Simulation summary

Q: What does r2SCAN+D3(BJ)-ATM give for DyZnTl (space group P63/mmc) (on the lattice of LaZnTl)?
A: The DOS near EF (about ±0.2 eV) is 1.467 states/eV per atom, the spin polarization near the Fermi level is -71.61 % and the highest spin moment of any atom is 4.779 Bohr magnetons.

Task: estimate the DFT-PBEsol result for hafnium nickel germanide (HfNiGe₂) (space group Pmn2₁) (under uniaxial strain of +1.2% in the [001] direction).
Answer: DOS near EF (about ±0.2 eV) 0.393 states/eV per atom, energy difference ΔE with respect to the unstrained lattice 1.085 meV atom⁻¹ and uniaxial stress (tension positive) 2.067 GPa

Task: estimate the DFT (LDA) result for diamond-cubic germanium (space group Fd-3m).
Answer: DOS near EF (about ±0.2 eV) 0.016 states/eV per atom

Q: What does DFT-PBE give for a 2D sheet of ordered MoS₁.₅Se₀.₅ (remark: doubtful)?
A: The conduction band minimum below the vacuum level is 4.4 eV.

In experiments on LiMnPO4 (Pnma), a = 10.419, b = 6.088, c = 4.73 Å (150 K, four-circle X-ray diffraction, on the paper's own axes) and the density is 3.5 g/cm³ (lithiophilite).
Q: What does DFT-PBEsol give for lithium manganese(II) phosphate (space group Pnma) (remark: not the ground state)?
A: The a is 10.39 Å, the unit-cell edge length b is 6.078 Å, the cell length c is 4.719 Å, the crystallographic density Dx is 3.497 g/cm³, the mean NN distance is 1.708 Å and the shortest center-to-vertex distance in the O coordination polyhedron is 1.534 Å.

Q: What does DFT-PBEsol give for MoSe2 (space group Pa-3)?
A: The magnetic moment per atom is 0.6 Bohr magnetons per atom.

Task: estimate the DFT-PBEsol result for cubic BaTiO3 (space group Pm-3m) (-1% uniaxial strain along [111]) (remark: doubtful).
Answer: hole effective mass (harmonic mean over directions) 1.122 m_0

Task: estimate the SevenNet-l3i5 (machine-learned potential) result for Pt5HgP (space group P4/mmm).
Answer: V/N 16 Å³ per atom

Q: What does PBE+D3(BJ) give for SbNbP₂Cl₂ (space group P-6m2) (external pressure of 1 GPa)?
A: The DOS near EF (about ±0.2 eV) is 0.501 states/eV per atom.

Q: What does MACE-MPA-0 (machine-learned potential) give for MnPbSTe (space group R3m) (remark: not the ground state; doubtful: it relaxed to a cell whose proportions differ from the given one's by over 8%)?
A: The lowest q = 0 optical phonon frequency ν_opt (minus sign if imaginary) is 47.19 cm⁻¹.

Q: What does DFT-PBEsol give for strontium zirconium titanium oxide (Sr₂ZrTiO₆) (space group Amm2)?
A: The V/N is 13 Å³ per atom.

Q: What does DFT-PBEsol give for Tl2InBi3 (space group P-3m1)?
A: The V/N is 29 Å³ per atom.

Experimentally, unstrained ZnS (F-43m) has a static permittivity of 8.9 (300 K, oscillator fit to infrared reflectivity).
Task: estimate the DFT-PBE result for zinc-blende ZnS (space group F-43m) (-2.4% uniaxial strain along [110], other dimensions held).
Answer: static εr 9

Q: What does DFT-r2SCAN give for Y3ScCu4 (space group Im-3m)?
A: The a is 6.820 Å, the crystallographic density Dx is 5.925 g/cm³, the mean NN distance is 2.953 Å, the shortest center-to-vertex distance in the Sc coordination polyhedron is 2.953 Å and the maximum first-shell bond length around scandium is 2.953 Å.

Task: estimate the PBE+D3(BJ) result for rhenium molybdenum sulfide (ReMoS₄) (space group P-6m2).
Answer: heat of formation -0.7 eV/atom

Task: estimate the revTPSS result for Re₃V₃Pt₂ intermetallic (space group P-6m2) (remark: doubtful: it includes the strain energy of another functional's geometry).
Answer: heat of formation -0.2 eV/atom

Task: estimate the AM05 result for In2GaSb3 (space group Imm2) (+2.4% uniaxial strain along [100]).
Answer: uniaxial stress (tension positive) 1.353 GPa

Q: What does Tersoff (force field) give for hexagonal gallium mononitride ((10-10) biaxial strain, ε = +0.8%)?
A: The lowest q = 0 optical phonon frequency ν_opt (minus sign if imaginary) is 154.1 cm⁻¹.

Q: What does DFT-PBEsol give for double perovskite La₂CrFeO₆ (space group R-3) (under uniaxial strain of -1.5% in the [1-100] direction)?
A: The V/N is 12 Å³ per atom.

Experimentally, TaC (Fm-3m) has a volume of 11.04 Å³/atom (diffraction).
Q: What does DFT-PBE give for rocksalt tantalum(IV) carbide (space group Fm-3m)?
A: The V/N is 11 Å³ per atom.

Task: estimate the DFT-PBE result for a sheet of In4Se3S (remark: doubtful).
Answer: conduction band minimum below the vacuum level 4.5 eV

Experiment gives unstrained Zr3Au (Pm-3n) a band gap of 0 eV (a metal, no gap).
Q: What does DFT-r2SCAN give for A15 Zr₃Au ((110) biaxial strain, ε = -1%)?
A: The calculated electronic band gap is 0.0 eV.

Task: estimate the DFT-PBEsol result for gold indium arsenide (AuInAs₂) (space group P4/mmm).
Answer: heat of formation 0.2 eV/atom

Task: estimate the DFT-PBEsol result for ordered Zr₀.₅Ti₀.₅Sn (space group Pmn2₁) ((010) biaxial strain, ε = -1.5%).
Answer: V/N 21 Å³ per atom